Calculated properties

SrCa₃Rh₂Ag₂N₂ (#69); SevenNet-0 (machine-learned potential); volume: 21 Å³ per atom
CdAu₅P (#123); DFT-HSE06; computed band gap: 0.0 eV
orthorhombic MnCoSi (Pnma); DFT-r2SCAN; lattice constant a: 5.765 Å; lattice constant b: 3.705 Å; lattice constant c: 6.748 Å; density: 6.540 g/cm³; mean distance to the nearest neighbour: 2.344 Å; shortest distance from Si to its first shell of neighbours: 2.244 Å [measured: a = 5.819, b = 3.691, c = 6.853 Å (diffraction, on the paper's own axes)]
VS₂H (#160), in the TaS₂H lattice; optB88-vdW; mean electron effective mass: 1.49 electron masses
Ir₈Ag (#139); SevenNet-0 (machine-learned potential) (remark: doubtful: it relaxed to a cell whose proportions differ from the given one's by over 8%; without LO-TO splitting); highest zone-center phonon frequency: 201 cm⁻¹
Ti₂FeIr₂PdZnGa (#24), uniaxial strain ε = -1.2% along [100]; DFT-PBEsol; computed band gap: 0.0 eV
wurtzite cadmium(II) selenide; rev-vdW-DF2; transverse speed of sound in a polycrystal: 1.560 km/s; elastic Debye temperature: 170.2 K [measured: transverse speed of sound 1.54 km/s (single crystal, 300 K, piezoelectrically active shear mode), Debye temperature 180 K]
LaPdCuLi (R3m), +3.6% shear strain between [11-20] and [1-100]; DFT-r2SCAN; density of states within about 0.2 eV of the Fermi level: 0.452 states/eV per atom; mean Fermi velocity: 4.654 10⁵ m/s; energy relative to the unstrained cell: 2.158 meV/atom; shear stress: 0.932 GPa
ZnAl₂HfN₄ (#121); DFT-PBEsol; mean electron effective mass: 0.50 electron masses
C2H12F6N6Ti (C2/m), +1.2% biaxial strain in the (001) plane; r2SCAN0; computed smallest direct gap: 5.622 eV
CuCr2S4 (C2/m); DFT-PBEsol (remark: not the ground state); shortest distance from Cu to another atom: 2.328 Å
A15 Zr3Au (Pm-3n), +3% biaxial strain in the (111) plane, other dimensions held; DFT-r2SCAN; density of states within about 0.2 eV of the Fermi level: 0.992 states/eV per atom; mean in-plane stress, positive in tension: 7.027 GPa